First-principles data

crystal  space group  system  functional  remark  cell volume per atom [Å³/atom]  lab value
SrSnS<sub>2</sub>  R-3m, #166  -  hybrid DFT (HSE06)  -  26.4  -
AlPSiS  P3m1  -  r2SCAN+D3(BJ)  -  21.1  -
Fe2Pt3Mn  C2/m  -  hybrid DFT (HSE06)  not the ground state  14.8  -
Ti<sub>2</sub>Ru<sub>3</sub>IrAl<sub>2</sub>  P4/mmm, #123  -  HSE12s+SOC  -  13.6  -
NbTi<sub>3</sub>Si<sub>4</sub>  Pm, #6  -  optB88-vdW  -  15.1  -
InAl4N5  R-3m  at 4 GPa  DFT (r2SCAN)  -  9.0  -
CuAu-ordered copper aluminum diselenide  -  +1.6% uniaxial strain parallel to [110]  rVV10  -  21.9  unstrained CuAlSe2 (I-42d): volume = 21.54 Å³/atom (diffraction)
Nb<sub>3</sub>CON  Imm2, #44  -  HISS  -  11.4  -
Ni<sub>2</sub>PdIn  P4/mmm, #123  -  OFR2  -  13.6  -
Cd<sub>2</sub>InN  P6<sub>3</sub>/mmc, #194  -  DFT (PBEsol)  -  18.5  -
beta-dichromium nitride  P-31m, #162  -  DFT (r2SCAN)  -  9.5  volume = 9.97 Å³/atom (diffraction)
cadmium oxide  F-43m, #216  -  PBEsol+D3  -  16.0  CdO (Fm-3m): volume = 12.94 Å³/atom (diffraction)